La4PtSe3 (Cmmm, orthorhombic)
functional: DFT-HSE06
calculated band gap: 0.0 eV

lead aluminate (Ama2, orthorhombic)
functional: r2SCAN0
calculated band gap: 6.3 eV

Ca5(BO3)3F (Cm, monoclinic)
functional: r2SCANh
calculated band gap: 5.8 eV

beta-strontium orthosilicate (P2_1/c, monoclinic)
functional: G0W0 with spin-orbit coupling
calculated band gap: 7.5 eV

Ba3In2O6 (I4/mmm, tetragonal)
functional: DD-RSH-CAM with spin-orbit coupling
calculated band gap: 3.1 eV
observed: band gap 2.8 eV (tetragonal, powder)

Ca2AlGe (Amm2, orthorhombic)
functional: DFT-r2SCAN
calculated band gap: 0.0 eV

K2HgSnTe4 (I-42m, tetragonal)
functional: DFT-HSE06
calculated band gap: 1.1 eV

Sc3SeS2 (P6_3/mmc, hexagonal)
functional: DFT-PBEsol
calculated band gap: 0.0 eV

ZrSiPo (P4/nmm, tetragonal)
functional: DFT-HSE06
calculated band gap: 0.0 eV

RbGa3 (I-4m2)
functional: r2SCAN+rVV10
calculated band gap: 0.4 eV

YSiH (Cmcm, orthorhombic)
functional: DFT-HSE06
calculated band gap: 0.0 eV

V2O5 (P4/n)
functional: HSEsol
calculated band gap: 2.5 eV
observed: V2O5 (orthorhombic alpha-V2O5, Pmmn): optical gap 2.47 eV (powder, UV-Vis absorption)

BaMnTeO6 (P-31c, trigonal)
functional: DFT-r2SCAN
calculated band gap: 2.8 eV

corundum-type Mg4Ta2O9 (P-3c1), start: r²SCAN
functional: GW (G0W0 from r2SCAN)
calculated band gap: 6.9 eV

ZnBeS2 (R3m, rhombohedral)
functional: HSE06+D3
calculated band gap: 3.8 eV

GaIrO4 (Cmmm, orthorhombic)
functional: DFT-r2SCAN
calculated band gap: 0.0 eV

Bi2MgO5 (Pbca)
functional: DFT-HSE06
calculated band gap: 1.7 eV

Ca3Bi2Te6 (R-3m, rhombohedral)
functional: DFT-HSE06
calculated band gap: 1.4 eV

Ba3InN (C2/m, monoclinic)
functional: DFT-HSE06
calculated band gap: 0.0 eV

Cs2SiSe3 (C2/m, monoclinic)
functional: DFT-HSE06
calculated band gap: 3.2 eV

Ra5MoN5 (C2/m, monoclinic)
functional: r2SCAN+rVV10
calculated band gap: 0.2 eV

MgCdSi2P4 (I-4)
functional: TASK
calculated band gap: 2.2 eV

YAG (Y3Al5O12) (Ia-3d)
functional: DFT-r2SCAN
calculated band gap: 5.1 eV
observed: band gap 6.5 eV (garnet, 298 K)

Cs3(CO3)F (R-3c)
functional: DFT-r2SCAN
calculated band gap: 4.1 eV

GdBi3Fe4O12 (Pm, monoclinic)
functional: DFT-HSE06
calculated band gap: 3.0 eV

LuSbO4 (P2_1/c, monoclinic)
functional: DFT-HSE06
calculated band gap: 4.4 eV

magnesium pyrosulfate (P-1, triclinic)
functional: DFT-HSE06
calculated band gap: 7.9 eV

LaCoAl4 (Pmma, orthorhombic)
functional: DFT-r2SCAN
calculated band gap: 0.0 eV

lithium metathiogermanate (Cc, monoclinic)
functional: DD-RSH-CAM with spin-orbit coupling
calculated band gap: 4.6 eV

La3YO6 (R-3, rhombohedral)
functional: PBE0
calculated band gap: 6.1 eV

La3GaSe6 (Cmc2_1, orthorhombic)
functional: DFT-HSE06
calculated band gap: 2.5 eV

MgHg2Se3 (Imm2, orthorhombic)
functional: DFT-HSE06
calculated band gap: 0.9 eV